mercury beryllium iodide HgBe5I12 (#5); r2SCAN; magnetization M 0.00 Bohr magnetons per atom
samarium vanadate (SmVO4) (#14); r2SCAN+U, quasi-harmonic to first order; orientation-averaged CLTE at 300 K calculated with r²SCAN+U 6.8 ppm/K; mean α_L (r²SCAN+U, 300–1000 K) 7.9 ppm/K; mean Grüneisen coefficient at 300 K using Hubbard-corrected r2SCAN 0.99; isochoric thermal pressure coefficient γ_V at 300 K from r2SCAN with a Hubbard U correction 2.33 MPa/K [expt.: SmVO4 (I41/amd): linear thermal expansion coefficient = 5.77 10⁻⁶/K (303 to 1173 K, high-temperature powder XRD)]